Computed values

When CoNiAg [I4mm] is calculated with HSE06 hybrid DFT (remark: doubtful: the cell isn't fully relaxed), the average volume per atom is 14.0 Å3/atom.
We ran vdW-DF-C09 on CaN2 [I4/mmm] and found that its average volume per atom is 12.4 Å3/atom.
When RbMgTlF4 [I4mm, No. 107] is calculated with DFT-LDA, the average volume per atom is 15.1 Å3/atom.
When MgSO4 (Pnma) is measured, the volume is 11.35 Å³/atom (293 K, diffraction). We ran GGA-PBEsol on magnesium sulfate (MgSO4) [I-4, No. 82] and found that its average volume per atom is 17.3 Å3/atom.
When C14 zirconium dialuminide is calculated with GGA-PBEsol, the average volume per atom is 17.3 Å3/atom.
We ran MS-B86bl on MgTaAu2 [Pmmm, No. 47] and found that its average volume per atom is 17.2 Å3/atom.
We ran LC-ωPBE on In2GaAlP3Sb [Cm, No. 8] (+2% biaxial strain in the (001) plane) and found that its average volume per atom is 24.3 Å3/atom.
When SrCu2GeSi [I4mm] is calculated with GGA-PBEsol, the average volume per atom is 17.4 Å3/atom.
When Ti2ZnN MAX phase (-1% biaxial strain in the (0001) plane) is calculated with AM05, the average volume per atom is 12.6 Å3/atom.
We ran r2SCAN+rVV10+SOC on FeNi2Te4 [C2/m, No. 12] (at 10 GPa) and found that its average volume per atom is 18.0 Å3/atom.
When Cs2CdGeS4 [I-4, No. 82] is calculated with DFT-LDA, the average volume per atom is 28.3 Å3/atom.
When CdHg2ZnTe2S2 [Cm, No. 8] is calculated with HSE06 hybrid DFT, the average volume per atom is 28.7 Å3/atom.
When dihafnium nitride (Hf2N) [P-3m1, No. 164] is calculated with AM05, the average volume per atom is 15.2 Å3/atom.
When B5P2AsSb2 [C2] is calculated with r2SCAN meta-GGA, the average volume per atom is 14.4 Å3/atom.
We ran PBEsol+D3(BJ) on SnSe2O6 [P2_1/c, No. 14] and found that its average volume per atom is 14.5 Å3/atom.
We ran GGA-PBEsol on Be2Ge2PAs3 [C2, No. 5] and found that its average volume per atom is 19.0 Å3/atom.
When ScAsSe3 [P21/m] is calculated with r2SCAN meta-GGA, the average volume per atom is 24.9 Å3/atom.
When ordered Sc0.5Al0.5N [C2/m, No. 12] is calculated with MS1, the average volume per atom is 11.7 Å3/atom.
We ran GGA-PBEsol on BaSrScSbO6 [F-43m, No. 216] and found that its average volume per atom is 13.4 Å3/atom.
We ran r2SCAN meta-GGA on Ca2AuNi2 [Immm, No. 71] and found that its average volume per atom is 19.2 Å3/atom.
We ran r2SCAN+rVV10 on MgHg4SeTe4 [Imm2, No. 44] (at 1 GPa) and found that its average volume per atom is 32.3 Å3/atom.
In the lab, TiNBr (Pmmn) shows a volume of 18.26 Å³/atom (diffraction). When titanium nitride bromide (TiNBr) [R-3m, No. 166] is calculated with rVV10, the average volume per atom is 16.6 Å3/atom.
We ran PET-OMAD-S (machine-learned potential) on Ag3Te2 [P-3m1, No. 164] and found that its average volume per atom is 23.6 Å3/atom.
When Sr2SiF8 [C2/m, No. 12] (+2% uniaxial strain along [001]) is calculated with TM, the average volume per atom is 14.2 Å3/atom.
We ran GGA-PBEsol on CaAl2Ge2O8 [P-3, No. 147] and found that its average volume per atom is 13.7 Å3/atom.
We ran DFT-LDA on Mg2ZnNi [P4/mmm, No. 123] and found that its average volume per atom is 14.6 Å3/atom.
We ran DFT-LDA on La2InGa3Al4 [Amm2, No. 38] and found that its average volume per atom is 20.3 Å3/atom.
We ran PET-MAD-S 1.6 (machine-learned potential) on Rb2KTeH [P4/mmm] and found that its average volume per atom is 33.1 Å3/atom.
When HfAuCu [P4/nmm, No. 129] is calculated with TM, the average volume per atom is 16.4 Å3/atom.
When Pd5Ag [P4/mmm] is calculated with optPBE-vdW, the average volume per atom is 15.9 Å3/atom.
When In2GaAlAs3P [Cm, No. 8] (-1% biaxial strain in the (001) plane) is calculated with GGA-PBEsol, the average volume per atom is 24.3 Å3/atom.
We ran r2SCAN meta-GGA on Hg2GeSiAs4 [I-42m] and found that its average volume per atom is 24.9 Å3/atom.